Calculated properties

## Cs2SiF6 in Fm-3m, (110) surface, 6.3 Å film
DFT-LDA results
remark: doubtful: it includes the strain energy of another functional's geometry
γ_surf: 0.2 J m⁻²

## ScIn2Al3N6 (scandium indium aluminum nitride) in P31m, #157, (10-10)-oriented surface, film 14.8 angstroms in thickness
DFT (PBEsol) results
conduction band minimum below the vacuum level: 3.8 eV

## wurtzite MgTe, (10-10)-oriented surface, film 8.0 angstroms in thickness
DFT-LDA results
ionization energy: 6.1 eV

## CoFe intermetallic in R-3m, #166, (10-10)-oriented surface, film 4.3 angstroms in thickness
DFT (PBEsol) results
remark: doubtful
density of states within about 0.2 eV of the Fermi energy: 1.139 states/eV per atom

## NbWTe4 (niobium tungsten telluride) in P-6m2, #187, neutral v_Te (next to 3 Nb), 24-atom supercell
DFT-LDA results
density of states within about 0.4 eV of the Fermi energy: 0.277 states/eV per atom

## Ti4NbC2N3 in R3m
r2SCAN meta-GGA results
ΔE_f: -1.5 eV per atom

## RuRh in R-3m, neutral Ru vacancy, 32-atom cell
DFT (PBEsol) results
mean radial displacement of the defect's first coordination shell (positive outward): -0.018 Å
maximum host-atom displacement Δr_max: 0.024 Å

## SnTi2O6 (tin titanium oxide) in C2, #5
MACE-MPA-0 (machine-learned potential) results
ΔE_f: -2.6 eV per atom

## In2AsP in P3m1
SevenNet-0 (machine-learned potential) results
K_0: 51 GPa

## NbP (niobium phosphide) in I41md, #109, (110)-oriented surface, film 3.5 angstroms in thickness
HSEsol results
calculated bandgap: 0.0 eV
experimental value: bulk NbP (non-centrosymmetric tetragonal, I41md): band gap 0 eV (metallic, no gap)

## Ge2CSi7 in P1, #1, Al_Ge (site 2 of 2), on 1 of 8 sublattice sites
DFT (PBE) results
energy of substitution: 0.7 eV

## ordered SnSe0.25S0.75 in Pm, #6, sheet, 2 layers thick
rev-vdW-DF2 results
cleaving energy: 0.5 J m⁻²

## AuCuAl4 intermetallic in I422, #97
DFT (PBEsol) results
ΔE_f: -0.2 eV per atom

## ordered SnAs0.75P0.25 in Pm-3m, #221
PBE+D3(BJ) results
polycrystalline longitudinal elastic wave velocity v_l: 4.391 km/s
v_t (polycrystal): 2.481 km/s
elastic-constant Debye temperature T_D: 287.6 K

## ordered W0.5Mo0.5Se2 in Pmma, #51, sheet, 2 layers thick
HSE06@PBE results
calculated bandgap: 1.6 eV
experimental value: W0.5Mo0.5Se2 (monolayer, P63/mmc): optical gap 1.57 eV (monolayer, 300 K, photoluminescence)

## ScInAl6N8 in Cm
DFT (PBEsol) results
volumetric mass density: 3.923 g cm⁻³
mean NN distance: 1.914 Å
lattice parameter a: 21.57 Å
cell length b: 3.197 Å
cell length c: 5.506 Å
conventional unit cell angle β: 104.8 deg

## Sr2N (strontium nitride) in R-3m, #166, (11-20)-oriented surface, film 9.5 angstroms in thickness
r2SCAN+D3(BJ) results
γ_surf: 0.8 J m⁻²

## ordered PbS0.2Se0.8 in Immm, #71
DFT (PBE) results
lattice parameter a: 4.359 Å
cell length b: 6.168 Å
cell length c: 21.81 Å
volumetric mass density: 7.839 g cm⁻³
mean NN distance: 3.064 Å
shortest interatomic distance: 3.018 Å

## ordered SrS0.25Se0.75 in R-3m, #166
DFT (PBEsol) results
calculated bandgap: 2.0 eV

## InGa2PSb2 in Imm2, #44, (010)-oriented surface, film 8.6 angstroms in thickness
PBE+D3 results
remark: doubtful: it includes the strain energy of another functional's geometry
γ_surf: 0.7 J m⁻²

## C54 TiSi2 in Fddd, #70, (001)-oriented surface, film 10.6 angstroms in thickness
DFT (PBEsol) results
γ_surf: 2.1 J m⁻²

## cuprite (Cu2O)
HSE03 results
calculated bandgap: 1.7 eV
experimental value: band gap 2.0 eV (cuprite)

## Ta3TiC4 (tantalum titanium carbide) in P4/mmm, #123, neutral v_Ta (site 2 of 2), 32-atom simulation cell, with respect to the elemental phases
RPBE results
remark: doubtful: it includes the strain energy of another functional's geometry
ΔE_f: 4.2 eV

## rutile-type WO2, (001)-oriented surface, film 5.3 angstroms in thickness
DFT (PBEsol) results
γ_surf: 1.5 J m⁻²

## zincblende InP in F-43m, #216, (110)-oriented surface, film 12.6 angstroms in thickness
HSE06@PBE results
conduction band minimum below the vacuum level: 4.0 eV
experimental value: electron affinity 4.4 eV ((110) face, derived from the photoelectric threshold)

## HfTa2C3 (hafnium tantalum carbide) in Immm, #71
DFT (PBE) results
V/N: 12 Å³/atom

## IrCo2Ni intermetallic in P21/m, #11
DFT (PBE) results
shortest interatomic distance: 2.441 Å

## InGaSeTe in R3m, #160, sheet, number of layers: 1
r2SCAN+D3(BJ) results
remark: doubtful: it includes the strain energy of another functional's geometry
ΔE_f: -0.4 eV per atom

## Ti2Ni2GeSi in P21/m, #11
PET-OMat-S (machine-learned potential) results
V/N: 14 Å³/atom

## FeCu in P4/mmm
DFT (PBE) results
net magnetic moment μ: 1.3 Bohr magnetons per atom
experimental value: FeCu (alloy, Fm-3m): saturation moment per atom 1.162 μB (0 K, saturation magnetization)

## HfO2 (hafnium oxide) in P21212, #18, (010)-oriented surface, film 7.7 angstroms in thickness
optB88-vdW results
ionization energy: 3.9 eV

## YAl2N3 in P-3m1, (10-10) surface, 5.4 Å film
DFT (PBEsol) results
workfunction: 4.7 eV